Simulation summary

| Compound | Symmetry | Case | Method | Remark | Result | experimental value |
|---|---|---|---|---|---|---|
| TiTaMo6 | P4/mmm | - | PBEsol | - | density of states within about 0.2 eV of the Fermi level 0.583 states/eV per atom | - |
| CaCuSnO4 | I4mm | - | r2SCAN | - | density of states within about 0.2 eV of the Fermi level 0.101 states/eV per atom | - |
| PtRu3 | R-3m | - | WC | - | density of states within about 0.2 eV of the Fermi level 1.000 states/eV per atom; mean Fermi velocity 5.177 10⁵ m/s | - |
| GaP | P6_3/mmc | - | PBE+D4 | - | density of states within about 0.2 eV of the Fermi level 0.358 states/eV per atom; energy relative to the zinc blende structure 389.1 meV/atom | - |
| TiNbCo4Al2 | P-4m2 | -1% (001) biaxial strain | PBE | doubtful: the average over energy may be far from the value at the Fermi level itself, and can even change the other way | density of states within about 0.2 eV of the Fermi level 0.901 states/eV per atom | - |
| YFe2Si2 | I4/mmm | - | r²SCAN+rVV10 | - | density of states within about 0.2 eV of the Fermi level 0.760 states/eV per atom | - |
| MoAg | Pmma | - | r2SCAN | - | density of states within about 0.2 eV of the Fermi level 0.771 states/eV per atom; mean Fermi velocity 4.082 10⁵ m/s | - |
| NaSn2As2 | R-3m | - | LDA | - | density of states within about 0.2 eV of the Fermi level 0.324 states/eV per atom | - |
| AlGeN2 | P63/mmc | - | PBE | - | density of states within about 0.2 eV of the Fermi level 0.368 states/eV per atom | - |
| ScAg2 | I4/mmm | under uniaxial strain of +1.5% in the [110] direction, other dimensions fixed | r²SCAN+rVV10 | - | density of states within about 0.2 eV of the Fermi level 0.390 states/eV per atom | - |
| ZrC | R-3m | - | PBEsol | - | density of states within about 0.2 eV of the Fermi level 0.600 states/eV per atom | - |
| ordered Hg0.5Zn0.5S0.5Te0.5 | R3m | - | optB86b-vdW | - | density of states within about 0.2 eV of the Fermi level 0.063 states/eV per atom | - |
| MnBi | P63/mmc | +1.2% biaxial strain in the (0001) plane | rVV10 | - | density of states within about 0.2 eV of the Fermi level 0.474 states/eV per atom; mean Fermi velocity 5.415 10⁵ m/s; spin polarisation near the Fermi level 5.95 %; largest spin moment on one atom 3.484 μB; mean in-plane stress, positive in tension 1.094 GPa | unstrained MnBi (P63/mmc): ordered moment 4.18 μB (for Mn, 10 K, neutron powder diffraction) |
| V3Mn3Pb2 | Pm | - | PBEsol | - | density of states within about 0.2 eV of the Fermi level 0.828 states/eV per atom; spin polarisation near the Fermi level 17.22 %; largest spin moment on one atom 2.045 μB | - |
| body-centered cubic Co | - | - | r2SCAN | - | density of states within about 0.2 eV of the Fermi level 0.917 states/eV per atom; mean Fermi velocity 5.022 10⁵ m/s; spin polarisation near the Fermi level -71.98 %; largest spin moment on one atom 2.033 μB | Co (Im-3m): ordered moment 1.7 μB (film, for Co) |
| Ge2InSbTe5 | P3m1 | -1.6% uniaxial strain along [1-100] | r²SCAN+rVV10 | - | density of states within about 0.2 eV of the Fermi level 0.275 states/eV per atom; energy relative to the unstrained cell 1.262 meV/atom; uniaxial stress, positive in tension -0.800 GPa | - |
| Ge2SiC | P3m1 | external pressure of 1.5 GPa | rev-vdW-DF2 | - | density of states within about 0.2 eV of the Fermi level 0.418 states/eV per atom; mean Fermi velocity 6.228 10⁵ m/s | - |
| HfVN2 | P-6m2 | - | PBEsol | - | density of states within about 0.2 eV of the Fermi level 0.433 states/eV per atom; mean Fermi velocity 3.337 10⁵ m/s | - |
| AuGaNBr | R3m | - | r2SCAN | - | density of states within about 0.2 eV of the Fermi level 0.317 states/eV per atom | - |
| Fe2Co3Ni3 | P-4m2 | - | PBE | - | density of states within about 0.2 eV of the Fermi level 0.737 states/eV per atom; spin polarisation near the Fermi level -56.52 %; largest spin moment on one atom 2.704 μB | - |
| cubic perovskite BaRuO3 | - | - | PBE | doubtful | density of states within about 0.2 eV of the Fermi level 0.445 states/eV per atom; largest spin moment on one atom 1.159 μB | - |
| In5Ga3 | Pmmm | +4.5% shear strain between [001] and [010] | PBEsol | doubtful | density of states within about 0.2 eV of the Fermi level 0.407 states/eV per atom; energy relative to the unstrained cell 0.256 meV/atom | - |
| PaIr3 | Pm-3m | +1.2% biaxial strain in the (001) plane | r²SCAN+SOC | - | density of states within about 0.2 eV of the Fermi level 0.441 states/eV per atom; mean Fermi velocity 6.152 10⁵ m/s; energy relative to the unstrained cell 6.737 meV/atom; mean in-plane stress, positive in tension 5.248 GPa | - |
| Ba2ZnGeO5 | Pmm2 | - | PBE | - | density of states within about 0.2 eV of the Fermi level 0.104 states/eV per atom | - |